First-principles data

Mo2W2Ta in R-3m, no. 166, hafnium substitutional on tungsten, 1 out of 14 by HSE06 => density of states within about 0.4 eV of the Fermi level 0.347 states/eV per atom
Re2SSe3 in P-1, sheet, 2 layers by MS0 => theoretical band gap 1.39 eV
TlBeSbCl6 in P3, no. 143 by r2SCAN => hole mass (harmonic mean over directions) 6.291 m_e
Sn3Co2(0001) slab in P63/mmc, no. 194, 18.9 Å thick film by optB86b-vdW (remark: doubtful: it includes the strain energy of another functional's geometry) => surface energy 0.90 J/m²
VMo3SeTe7 in P3m1, no. 156, bromine substitutional on tellurium (site 6 of 7), 1 out of 21 by TM => net spin moment of the cell 1.962 μB, largest spin moment on one atom 0.682 μB
V4NiGa in Cmmm, (100) surface, 9.8 Å film by HISS => work function 4.35 eV
ordered Mg0.8Zn0.2Cu(110) slab in P4/mmm, no. 123, 4.4 Å thick film by HSEsol => work function 3.58 eV
CuNiHfMg(110) slab in F-43m, no. 216, 8.8 Å thick film by PBEsol => work function 3.92 eV
PdCoRh2Sc4(10-10) slab in R-3m, no. 166, 3.9 Å thick film by r2SCAN => mean distance to the nearest neighbour 2.494 Å, distance between the film's outermost nuclei 3.096 Å, shortest distance between two atoms 2.153 Å
Ti3PtSi4 in Pm, neutral Ti-on-Pt antisite, 32-atom cell by v2-sregTM => density of states within about 0.4 eV of the Fermi level 0.567 states/eV per atom
Mg6In2N in P4/mmm, Sn substituting for In, 1 in 8 by PBEsol => density of states within about 0.4 eV of the Fermi level 0.326 states/eV per atom
CrMoW2C3N in P1, no. 1 by PET-OMat-S (machine-learned potential) => bulk modulus 349 GPa
ordered GaP0.4As0.4Sb0.2 in C2, no. 5 by MACE-MPA-0+D3(BJ) (machine-learned potential) => shear modulus (Hill average) 39.04 GPa, Young's modulus (Hill average) 99.90 GPa, Poisson's ratio (Hill average) 0.279, Vickers hardness (empirical estimate) 5.895 GPa, longitudinal speed of sound in a polycrystal 5.055 km/s, transverse speed of sound in a polycrystal 2.797 km/s
ScNiGe in Pnma, (010) surface, 6.1 Å film by SCAN+rVV10 => density of states within about 0.2 eV of the Fermi level 0.571 states/eV per atom
titanium nitride in Pm-3m, no. 221 by r2SCAN => volume 11.6 Å³ per atom [experiment: TiN (Fm-3m): volume = 9.49 Å³/atom (diffraction)]
NiSe in R-3m, sheet, 1 layer by OFR2 => density of states within about 0.2 eV of the Fermi level 0.811 states/eV per atom
SnAlTi2 in P4/mmm, no. 123, neutral xenon interstitial, calculated in a cell of 32 atoms by r2SCAN => largest shift of a host atom 1.312 Å
In4Hf3 in P4/mbm, no. 127 by HSE06 => density of states within about 0.4 eV of the Fermi level 0.501 states/eV per atom
RuNb5(110) slab in P4/mmm, no. 123, 6.8 Å thick film by PET-OMat-S (machine-learned potential) => surface energy 2.20 J/m²
Ni5TiSi in P4/mmm, no. 123, neutral antisite nickel on the titanium sublattice, calculated in a cell of 28 atoms by PBEsol => density of states within about 0.4 eV of the Fermi level 0.548 states/eV per atom, spin polarisation near the Fermi level -9.47 %, net spin moment of the cell 0.862 μB, largest spin moment on one atom 0.419 μB
MgZn3Se3Te in R3m, (11-20) surface, 10.3 Å film by r2SCAN => electron affinity 3.46 eV
Pt2ZnGe2 in P-3m1 by r2SCAN => volume 16.8 Å³ per atom
ordered FeAsTe0.75Se0.25 in P1, no. 1 by r2SCAN => energy of formation -0.15 eV per atom
FeTaZr2, (110) slab, ~9 Å thick by r2SCAN => density of states within about 0.2 eV of the Fermi level 0.691 states/eV per atom, spin polarisation near the Fermi level -11.07 %
NiScLaS3 in P21/m, no. 11, neutral sulfur vacancy (6-fold site), calculated in a cell of 24 atoms by PBE0 (remark: doubtful) => theoretical widest gap near the Fermi level 0.593 eV, theoretical gap between filled and empty levels 0.593 eV
Pd4Pt4Fe(110) slab in I4/mmm, no. 139, 11.6 Å thick film by LDA => net moment 0.55 μB per atom
MgCu2SiS4 in Pmn21, Ge substituting for Si, 1 in 4 by r²SCAN+rVV10 => substitution energy 1.00 eV
Fe3Pd5 in P4/mmm, (110) surface, 3.8 Å film by HSE06 => density of states within about 0.2 eV of the Fermi level 0.347 states/eV per atom, spin polarisation near the Fermi level -23.11 %, largest spin moment on one atom 3.549 μB
KHSe3 in P-1, no. 2 by r2SCAN => energy of formation -0.45 eV per atom
WTa2 in C2/m, no. 12, molybdenum substitutional on tungsten, 1 out of 12 by r²SCAN+D3(BJ)-ATM+SOC => density of states within about 0.4 eV of the Fermi level 0.940 states/eV per atom
Ni3Cs2S4(110) slab in Fmmm, no. 69, 5.0 Å thick film by r²SCAN+rVV10 => largest spin moment on one atom 0.809 μB
Pb2InLiO6 in R3, no. 146, neutral antisite indium on the lead sublattice (site 2 of 2), calculated in a cell of 30 atoms by r²SCAN+rVV10 => net spin moment of the cell 1 μB, largest spin moment on one atom 0.124 μB